DFT results

[LDA] Ti3InN in Pm-3m: V/N = 13.9 Å³ per atom
[r²SCAN] ScRbO2 in R-3m: V/N = 14.8 Å³ per atom; vs lab value: ScRbO2 (P63/mmc): volume 14.63 Å³/atom (diffraction)
[HSE] FeRh2Pb in I4/mmm: V/N = 15.6 Å³ per atom
[r²SCAN+D3(BJ)] Al2Ba2O5 in I-42m: V/N = 14.1 Å³ per atom
[GGA-PBEsol] PtCoO2 in R-3m, +2.4% biaxial strain in the (0001) plane: V/N = 10.5 Å³ per atom
[HSE] antiperovskite SnCa3O: V/N = 22.5 Å³ per atom; vs lab value: volume 22.59 Å³/atom (diffraction)
[LDA] RuZrLiP in F-43m: V/N = 13.5 Å³ per atom
[PET-OMat-S+D3(BJ) (machine-learned potential)] ZnMgTe2 in P-4m2: V/N = 30.6 Å³ per atom
[MACE-MPA-0 (machine-learned potential)] MgCaO2 in P4/nmm: V/N = 13.3 Å³ per atom
[GGA-PBEsol] Sc2WMo in P4mm: V/N = 19.0 Å³ per atom
[r²SCAN] Ca4Pt2FeNiN2 in I4/mmm, -1.6% biaxial strain in the (001) plane: V/N = 17.2 Å³ per atom
[GGA-PBEsol] Pd2PtHf in I4/mmm: V/N = 15.7 Å³ per atom
[r²SCAN+D3(BJ)-ATM+SOC] In3PtLa in I4mm, (001) plane strained biaxially by +1%: V/N = 24.6 Å³ per atom
[SevenNet-l3i5 (machine-learned potential)] Ca2Au2PSb in P3m1, at 4 GPa: V/N = 21.9 Å³ per atom
[GGA-PBEsol] ZrHf3Se8 in C2/m (remark: doubtful: it relaxed to a cell whose proportions differ from the given one's by over 8%): V/N = 25.5 Å³ per atom
[AM05] Zr5NbN6 in P-6m2: V/N = 11.6 Å³ per atom
[optB86b-vdW] wurtzite CdSe in P63mc, -2.25% uniaxial strain along [11-20]: V/N = 28.9 Å³ per atom; vs lab value: unstrained CdSe (P63mc): volume 28.05 Å³/atom (diffraction)
[LDA] stannite SnCdCu2S4 in I-42m: V/N = 20.2 Å³ per atom
[r²SCAN+D3(BJ)] Na2ThBr6 in P-31m: V/N = 33.0 Å³ per atom
[MEAM (force field)] Rh in P63/mmc, -2% biaxial strain in the (0001) plane: V/N = 13.3 Å³ per atom; vs lab value: unstrained Rh (Fm-3m): volume 13.75 Å³/atom (diffraction)
[PBEsol0+SOC] cooperite (PtS), uniaxial [100] strain of -0.5%: V/N = 18.1 Å³ per atom; vs lab value: unstrained PtS (P42/mmc): volume 18.36 Å³/atom (diffraction)
[MACE-MPA-0 (machine-learned potential)] ZrZnO3 in R3c: V/N = 12.2 Å³ per atom
[GGA-PBEsol] BaAuAs in P63/mmc: V/N = 26.7 Å³ per atom
[r²SCAN] AlGaP2 in C2/m: V/N = 20.7 Å³ per atom